{"compound": "CdZnTe2", "space_group": "P63mc", "method": "GGA-PBE", "unit-cell parameter a [Å]": 4.517, "lattice parameter c [Å]": 14.86, "ρ [g/cm3]": 5.476, "average nearest-neighbor distance ⟨dNN⟩ [Å]": 2.725}
{"compound": "In2SeS", "system": "sheet", "method": "MACE-MPA-0 (machine-learned potential)", "in-plane ⟨Y2D⟩ [N/m]": 51.49}
{"compound": "rock-salt TiC", "space_group": "Fm-3m", "method": "RPBE", "remark": "without LO-TO splitting", "highest-frequency Γ mode without LO–TO splitting [cm⁻¹]": 496}
{"compound": "In3AlSb4", "space_group": "No. 215", "method": "r²SCANh", "calculated band gap [eV]": 0.75}
{"compound": "B2TaNbO8", "space_group": "I-4m2", "system": "-1% uniaxial strain along [110]", "method": "MACE-MPA-0 (machine-learned potential)", "ΔE vs. the undeformed cell [meV per atom]": 0.603, "uniaxial stress (tension positive) [GPa]": -2.123}
{"compound": "Ti2MgO4", "space_group": "No. 227", "system": "-0.8% (001) biaxial strain", "method": "r²SCAN", "ρ [g/cm3]": 4.061, "average nearest-neighbor distance ⟨dNN⟩ [Å]": 1.973, "shortest Ti–neighbor distance in the first coordination shell [Å]": 2.044, "longest Ti–neighbour distance in the first coordination sphere [Å]": 2.051, "strain perpendicular to the (001) plane [%]": 0.956, "measured": "unstrained Ti2MgO4 (spinel, Fd-3m): density = 4.05 g/cm³ (pycnometry)"}
{"compound": "MoP", "space_group": "No. 194", "system": "input structure: wurtzite (B4)", "method": "GGA-PBEsol", "cell volume per atom [Å³/atom]": 17.3, "measured": "MoP (P-6m2): volume = 14.35 Å³/atom (diffraction)"}
{"compound": "Al2SeS", "system": "2D form", "method": "r²SCAN+D3(BJ)", "CBM depth below vacuum [eV]": 3.90}